Calculated properties

1. W3Rh5 [Amm2]: DFT-PBEsol (remark: without LO-TO splitting) top optical phonon 249 cm⁻¹
2. thortveitite-type Cd2V2O7: DFT-r2SCAN (remark: without LO-TO splitting) top optical phonon 933 cm⁻¹
3. As1 C1 Li1 O1 [No. 63]: rVV10 (remark: without LO-TO splitting) top optical phonon 1720 cm⁻¹
4. Mo2AlSb3 (molybdenum aluminum antimonide) [No. 115]: MACE-MPA-0 (machine-learned potential) (remark: without LO-TO splitting) top optical phonon 312 cm⁻¹
5. Fe2InB2 [Cmmm]: MACE-MPA-0 (machine-learned potential) (remark: not the ground state; without LO-TO splitting) top optical phonon 904 cm⁻¹
6. TaV2C (tantalum vanadium carbide) [No. 63]: DFT-HSE06 (remark: without LO-TO splitting) top optical phonon 588 cm⁻¹
7. AgSnBi intermetallic [No. 216]: DFT-PBEsol (remark: without LO-TO splitting) top optical phonon 109 cm⁻¹
8. Mg2CdP2 (magnesium cadmium phosphide) [No. 156]: DFT-PBEsol (remark: without LO-TO splitting) top optical phonon 314 cm⁻¹
9. Ca3GaO (calcium gallium oxide) [No. 221], +0.8% biaxial strain in the (001) plane: DFT-PBEsol (remark: doubtful: the k-mesh, or the interpolation on it, may be too coarse; without LO-TO splitting) top optical phonon 313 cm⁻¹
10. cubic V3Si, -1% uniaxial strain along [110]: DFT-PBEsol (remark: without LO-TO splitting) top optical phonon 363 cm⁻¹
11. PdCu2 intermetallic [No. 12], at 4 GPa: DFT-r2SCAN (remark: without LO-TO splitting) top optical phonon 256 cm⁻¹
12. Ta5MoN6 [P-62m]: DFT-PBEsol (remark: without LO-TO splitting) top optical phonon 611 cm⁻¹
13. In2Ga2AsSbP2 [Pm], at 2 GPa: DFT-HSE06 (remark: without LO-TO splitting) top optical phonon 373 cm⁻¹
14. Hg2SeTe [P3m1], at 0.5 GPa: DFT-PBEsol (remark: without LO-TO splitting) top optical phonon 171 cm⁻¹
15. KTaO3 [Pm-3m], +1.2% shear strain between [001] and [110]: DFT-r2SCAN (remark: without LO-TO splitting) top optical phonon 536 cm⁻¹ [measured: unstrained KTaO3 (Pm-3m): highest zone-centre phonon = 546 cm⁻¹ (single crystal, 300 K, hyper-Raman scattering)]
16. MgZr3N (magnesium zirconium nitride) [No. 47], -3.6% uniaxial strain along [100], other dimensions held: DFT-HSE06 (remark: without LO-TO splitting) top optical phonon 632 cm⁻¹